trigonal intermetallic Ti2NbAl3 (P-3m1); DFT-PBEsol; bulk modulus: 123 GPa
orthorhombic titanium iridium oxide TiIrO4 (Cmmm), (010) surface, 12.9 Å thick film; DFT-PBEsol; work function: 5.9 eV
trigonal ordered In0.75Al0.25P (P3m1), (11-20) surface, 10.2 Å thick film; HSE06@PBE; computed smallest direct gap: 2.250 eV [experimental value: In0.75Al0.25P (alloy, P63mc): band gap = 2.05 eV (nanostructure, 300 K, cathodoluminescence)]
monoclinic hafnium zirconium titanium nitride HfZrTi4N6 (C2/m), (100) surface, 4.6 Å thick film; DFT-PBEsol; mean distance to the nearest neighbour: 2.102 Å; distance between the film's outermost nuclei: 3.090 Å; shortest distance between two atoms: 2.041 Å
2H delafossite silver aluminum oxide; HSEsol; computed band gap: 2.9 eV [experimental value: AgAlO2 (Pna21): band gap = 2.8 eV (powder)]
Pd3IrCo6 (Pm); DFT-PBEsol (remark: doubtful); magnetic moment: 1.2 μB/atom
monoclinic manganese cobalt bismuth antimonide MnCoBiSb3 (Pm); SevenNet-l3i5 (machine-learned potential); formation energy: 0.0 eV/atom
RbLiF2 (C2/c); DFT-PBEsol; shortest distance between two atoms: 1.807 Å